Computed values

## cubic Ba2 O6 Sn1 Zr1 (space group Fm3̄m), at 4 GPa
optB88-vdW results
volume per atom: 14.3 Å³/atom

## monoclinic Ca1 Cl4 K2 (space group C2/m), +2% biaxial strain in the (010) plane
HSE06 results
theoretical band gap E_g: 6.36 eV

## rhombohedral Al4 S2 Se1 Te1 (space group R3m)
DD-r²SCANH results
theoretical smallest direct gap: 2.567 eV

## monoclinic ordered SiS₀.₅Se₁.₅ (space group C2)
r²SCAN+D3(BJ)-ATM results
volume per atom: 24.7 Å³/atom

## LaYPt2 (space group Amm2), +0.8% biaxial strain in the (001) plane
r²SCAN results
lowest ω_opt(Γ) (< 0 if imaginary): 64.44 1/cm

## cubic Cl6 Ge1 K1 Li1 (space group F4̄3m)
r²SCAN results
average electron effective mass: 0.47 m₀

## Ag2InBS4 (space group I-4), +3% biaxial strain in the (001) plane
PBEsol+D3 results
theoretical smallest direct gap: 1.145 eV

## monoclinic H1 Se1 Tl1 (space group Pm)
LDA results
theoretical band gap E_g: 0.24 eV

## tetragonal Cu1 Fe1 O1 (space group P4/nmm)
LDA+U results
remark: not the ground state
theoretical band gap E_g: 0.00 eV

## monoclinic Ba1 Nb2 O6 (space group C2/m)
PBEsol results
modulus of rigidity (Hill average): 40.49 GPa
modulus of elasticity (Hill average): 105.3 GPa
max. Γ phonon freq. (computed cell): 834.9 1/cm
VRH Poisson's ratio: 0.301
speed of sound (longitudinal, polycrystalline): 5.330 km/s
isotropic aggregate V_S: 2.845 km/s

## tetragonal Al2 Pt3 Sc1 (space group P4/mmm), on the lattice of ScIr3Al2
HSE06 results
DOS near E_F (about ±0.2 eV): 0.341 states/eV per atom

## rhombohedral Al1 B1 (space group R3̄m)
BEEF-vdW results
theoretical band gap E_g: 0.00 eV

## Rb2GaScO4 (space group P2/m), on the lattice of K2GaScO4
r²SCAN results
remark: without LO-TO splitting
top zone-centre optical mode: 596 1/cm

## Ag3NbSe4 (space group P-43m)
AM05 results
hole effective mass (harmonic mean over directions): 0.620 m₀

## orthorhombic Pd2 Ta1 (space group Immm), -2.25% biaxial strain in the (100) plane
vdW-DF-cx results
volume per atom: 15.1 Å³/atom
experiment: unstrained Pd2 Ta1 (Immm): volume = 15.36 Å³/atom (diffraction)

## Li3Ti3Ir3Sn2Si (space group Imm2)
r²SCAN+D3(BJ)-ATM results
formation energy per atom: -0.84 eV atom⁻¹